At the SevenNet-0 (machine-learned potential) level, Hg₂SeTe (P3m1, #156) (+3% [112̄0] uniaxial strain) (remark: without LO-TO splitting) shows a highest Γ-point phonon frequency of 143 cm-1.
According to PBE, tetragonal PbTiO3 (P4mm) (+2.4% biaxial strain in the (100) plane, other dimensions held) (remark: without LO-TO splitting) has a highest Γ-point phonon frequency of 771 cm-1. As measured, unstrained PbTiO3 (tetragonal perovskite, P4mm) has a highest zone-centre phonon of 626.8 cm⁻¹ (ceramic, 300 K, unpolarised Raman).
At the PBE+D3(BJ) level, 3R-MoS₂ ([112̄0] axis strained by +3.6%, remaining dimensions unchanged) (remark: without LO-TO splitting) shows a highest Γ-point phonon frequency of 454 cm-1. In the lab, unstrained MoS2 (P63/mmc) shows a highest zone-centre phonon of 470 cm⁻¹ (300 K, infrared reflectivity).
According to vdW-DF-cx, MgSnN₂ (I4̄2d, #122) (remark: without LO-TO splitting) has a highest Γ-point phonon frequency of 617 cm-1.
According to MACE-MPA-0+D3(BJ) (machine-learned potential), Mg₂Zn₄Se₃Te₃ (P3m1, #156) (remark: without LO-TO splitting) has a highest Γ-point phonon frequency of 315 cm-1.
At the r2SCAN level, zinc-blende ZnS (F-43m) (remark: without LO-TO splitting) shows a highest Γ-point phonon frequency of 276 cm-1. Measurements on it find a highest zone-centre phonon of 277 cm⁻¹ (Raman scattering at room temperature).
At the PBEsol level, beta-LiAl (Fd3̄m, #227) (+0.75% (001) biaxial strain) (remark: without LO-TO splitting) shows a highest Γ-point phonon frequency of 367 cm-1.
At the MACE-MPA-0 (machine-learned potential) level, Cd₅MgS₃Se₃ (P3m1, #156) (remark: without LO-TO splitting) shows a highest Γ-point phonon frequency of 339 cm-1.
At the LDA level, r-BN (R3m, #160) (remark: without LO-TO splitting) shows a highest Γ-point phonon frequency of 1390 cm-1. When it is measured, the highest zone-centre phonon is 1366 cm⁻¹ (rhombohedral, ABC stacking, powder, Raman spectroscopy).
At the LAK level, Ca₃AsSb (Pmm2, #25) (remark: without LO-TO splitting) shows a highest Γ-point phonon frequency of 236 cm-1.
According to r2SCAN, LaHg (Pm3̄m, #221) (with the lattice vectors of LaZn) (remark: without LO-TO splitting) has a highest Γ-point phonon frequency of 103 cm-1.
According to PBE, CdZnO₂ (R3m, #160) (remark: without LO-TO splitting) has a highest Γ-point phonon frequency of 513 cm-1.
According to PBE, a sheet of SnO (+0.5% biaxial strain in its plane) (remark: doubtful: the differences between the cells may be largely numerical noise or rounding; without LO-TO splitting) has a highest Γ-point phonon frequency of 555 cm-1.
According to LDA, rocksalt LaTe (Fm3̄m, #225) (remark: without LO-TO splitting) has a highest Γ-point phonon frequency of 159 cm-1.
According to PBEsol, YLuAl₂O₆ (P3̄m1, #164) (remark: without LO-TO splitting) has a highest Γ-point phonon frequency of 839 cm-1.
At the PBE level, Al₄P₂AsSb (Cm, #8) (remark: without LO-TO splitting) shows a highest Γ-point phonon frequency of 412 cm-1.
According to PET-OMAD-S (machine-learned potential), MgBi (P6̄m2, #187) (remark: without LO-TO splitting) has a highest Γ-point phonon frequency of 207 cm-1.
According to PBEsol, AgBiF₄ (Cmmm, #65) (remark: without LO-TO splitting) has a highest Γ-point phonon frequency of 426 cm-1.
At the PET-OMat-S (machine-learned potential) level, CaTlGaN₂ (Cm, #8) (remark: without LO-TO splitting) shows a highest Γ-point phonon frequency of 490 cm-1.
According to SevenNet-l3i5 (machine-learned potential), InGaPBi (Cm, #8) (remark: without LO-TO splitting) has a highest Γ-point phonon frequency of 322 cm-1.
At the MACE-MPA-0 (machine-learned potential) level, Pb₂ZrTiO₆ (Pmm2, #25) (remark: doubtful: it relaxed to a cell whose proportions differ from the given one's by over 8%; without LO-TO splitting) shows a highest Γ-point phonon frequency of 739 cm-1.
According to MACE-MPA-0 (machine-learned potential), CdAlS₂Cl (P2/m, #10) (remark: without LO-TO splitting) has a highest Γ-point phonon frequency of 422 cm-1.
According to PBE, hcp Mg (+1% (0001) biaxial strain) (remark: without LO-TO splitting) has a highest Γ-point phonon frequency of 257 cm-1. Experiment gives unstrained Mg (hcp, P63/mmc) a highest zone-centre phonon of 7.23 THz (290 K, Γ3+ mode, from force-constant fit to measured phonon data).
According to PBEsol, ZrC (Fm3̄m, #225) (with the lattice vectors of NbC) (remark: without LO-TO splitting) has a highest Γ-point phonon frequency of 571 cm-1.
According to EAM (force field), PtCu4 (Immm) (remark: doubtful: it relaxed to a cell whose proportions differ from the given one's by over 8%; without LO-TO splitting) has a highest Γ-point phonon frequency of 270 cm-1.
According to MACE-MPA-0 (machine-learned potential), orthorhombic LaScO₃ (Pnma, #62) (+4.5% [100] uniaxial strain) (remark: without LO-TO splitting) has a highest Γ-point phonon frequency of 606 cm-1.
According to PBE+D3(BJ), HgZnPI (P3m1, #156) (remark: without LO-TO splitting) has a highest Γ-point phonon frequency of 318 cm-1.
At the PBE level, cubic ReO₃ ([001] axis strained by +2%, remaining dimensions unchanged) (remark: without LO-TO splitting) shows a highest Γ-point phonon frequency of 693 cm-1.
At the PBE level, scheelite-type KTcO₄ (under 12 GPa) (remark: without LO-TO splitting) shows a highest Γ-point phonon frequency of 953 cm-1.
According to PET-OMat-S (machine-learned potential), TaNb₃ (Fm3̄m, #225) (remark: without LO-TO splitting) has a highest Γ-point phonon frequency of 204 cm-1.
At the CHGNet 0.3.0+D3(BJ) (machine-learned potential) level, GeO₂ (Pa3̄, #205) (under 6 GPa) (remark: without LO-TO splitting) shows a highest Γ-point phonon frequency of 692 cm-1. In experiments on GeO2 (rutile-type, P42/mnm) at ambient pressure, the highest zone-centre phonon is 873 cm⁻¹ (300 K, micro-Raman spectroscopy).
At the PBE level, TiMoCoAl (Pmmm) (+3% biaxial strain in the (010) plane) (remark: without LO-TO splitting) shows a highest Γ-point phonon frequency of 345 cm-1.